At the hybrid DFT (HSE06) level, K2IrF6 (P-3m1) shows a computed widest gap near the Fermi level of 2.503 eV, a computed gap between filled and empty levels of 1.948 eV and a largest spin moment on one atom of 0.797 μB.
According to SOGGA11, InGaSSe (Pmn21) has a computed widest gap near the Fermi level of 1.227 eV and a computed gap between filled and empty levels of 1.227 eV.
According to hybrid DFT (HSE06), sulfur-site selenium (Se(S)) in RuPS (P2_1/c) (1 of 12 replaced) has a computed widest gap near the Fermi level of 1.292 eV and a computed gap between filled and empty levels of 1.292 eV.
According to r²SCAN+D3(BJ)-ATM, tin-site aluminum (Al(Sn)) (site 2 of 2) in SnTaO3 (C2) (1 of 6 replaced) (remark: doubtful: the moment doesn't fit the electron count, so bands are partly filled on this k-mesh) has a computed widest gap near the Fermi level of 0.593 eV and a computed gap between filled and empty levels of 0.000 eV.
At the DFT (r2SCAN) level, titanium-site tellurium (Te(Ti)) in K2NiF4-type Sr2TiO4 (1 of 5 replaced) shows a computed widest gap near the Fermi level of 1.830 eV and a computed gap between filled and empty levels of 0.920 eV. As measured, undoped Sr2TiO4 (Ruddlesden-Popper n=1 layered perovskite, tetragonal, I4/mmm) has a band gap of 3.33 eV (powder, UV-Vis diffuse reflectance).
At the DFT-PBEsol level, Na substituting for In in chalcopyrite AgInS2 (I-42d) (1 in 8) shows a computed widest gap near the Fermi level of 0.433 eV and a computed gap between filled and empty levels of 0.000 eV. Experimentally, undoped AgInS2 (chalcopyrite, I-42d) has a band gap of 1.87 eV (direct).
According to DFT (r2SCAN), RbTe (Pbam) has a computed widest gap near the Fermi level of 1.154 eV and a computed gap between filled and empty levels of 1.154 eV.
At the hybrid DFT (HSE06) level, FrK2As (Fm-3m) shows a computed widest gap near the Fermi level of 1.063 eV and a computed gap between filled and empty levels of 1.063 eV.
According to hybrid DFT (HSE06), vanadium-site palladium (Pd(V)) in TaVO5 (Pnma) (1 of 4 replaced) (remark: doubtful: the moment doesn't fit the electron count, so bands are partly filled on this k-mesh) has a computed widest gap near the Fermi level of 0.205 eV, a computed gap between filled and empty levels of 0.000 eV, a net spin moment of the cell of 2 μB and a largest spin moment on one atom of 0.755 μB.
At the B3LYP level, a neutral barium interstitial (Ba(i)) in BaIrPtO6 (P312) (supercell of 27 atoms) shows a computed widest gap near the Fermi level of 1.208 eV, a net spin moment of the cell of 7 μB and a largest spin moment on one atom of 1.016 μB.
At the DFT (LDA) level, Cd3SSe2 (P3m1) shows a computed widest gap near the Fermi level of 0.410 eV and a computed gap between filled and empty levels of 0.410 eV.
At the AK13 level, RbYTl2Cl6 (R3) shows a computed widest gap near the Fermi level of 5.719 eV and a computed gap between filled and empty levels of 5.719 eV.